Calculated properties

Measurements on ZrTiO4 (alloy, Pbcn) find a formation enthalpy of -2024 kJ/mol (298.15 K, oxide-melt solution calorimetry). GGA-PBE predicts that ZrTiO4 [Pmma] has a heat of formation of -3.28 eV atom⁻¹.
MACE-MPA-0+D3(BJ) (machine-learned potential) predicts that Pb3ZrHf2O9 [Amm2, No. 38] has a heat of formation of -2.74 eV atom⁻¹.